Within r²SCAN, WTi3Si4 in Pmm2 (-0.5% axial strain in the [001] direction) is found to have an energy relative to the unstrained structure of 0.236 meV per atom and a σ_uniaxial (tensile > 0) of -0.646 GPa. A sheet of CdMnCl4 (+2% uniaxial strain in its plane, at right angles to a shortest lattice vector, other dimensions held) was studied in PBEsol, where its magnetic moment per atom equals 0.83 μB/atom. ordered NbAs0.5P0.5 in Imm2 (-1% biaxial strain parallel to (001)) was studied in PET-OMAD-S (machine-learned potential), where its energy relative to the unstrained structure equals 2.991 meV per atom and its mean in-plane stress σ∥ (positive = tensile) equals -2.917 GPa. Within r²SCAN, VCuBr2F in P2/m is found to have a magnetic moment per atom of 0.00 μB/atom. Within PBEsol, Li2InV in P63/mmc (under 2 GPa pressure) is found to have a unit cell dimension a of 4.619 Å, a lattice constant c of 7.818 Å, a ρ_calc of 4.130 g/cm³, a mean NN distance of 2.613 Å and a mean V-site bond distance (CN = 3) of 2.667 Å. Ge2SiN4 in Cc (-1.5% biaxial strain parallel to (010)) was studied in PBEsol, where its maximum first-shell bond length around silicon equals 1.766 Å and its strain along the (010) plane normal equals 0.960 %. Ti2SiPb in P-6m2 (-1.5% biaxial strain parallel to (0001)) was studied in PBE, where its theoretical E_gap equals 0.00 eV. ordered W0.8Mo0.2N in P-6m2 (+3% axial strain in the [0001] direction) was studied in PBEsol, where its unit cell dimension a equals 2.822 Å, its lattice constant c equals 14.79 Å, its ρ_calc equals 14.68 g/cm³, its mean NN distance equals 2.186 Å, its shortest center-to-vertex distance in the N coordination polyhedron equals 2.153 Å and its maximum first-shell bond length around nitrogen equals 2.243 Å. Nb2TaMoP4 in P-6m2 (on the lattice of W2TaMoP4) was studied in PBE, where its mean NN distance equals 2.476 Å and its mean Nb-site bond distance (CN = 6) equals 2.497 Å. ordered Ge0.5Sn0.5O2 in Cmmm was studied in PBEsol, where its mean atomic volume equals 10.8 Å³ per atom. Within PBE, In2CS in P3m1 is found to have a mean atomic volume of 21.4 Å³ per atom. delta-TaN was studied in PBE, where its mean atomic volume equals 10.8 Å³ per atom. Experiment gives TaN (P6/mmm) a volume of 11.31 Å³/atom (diffraction).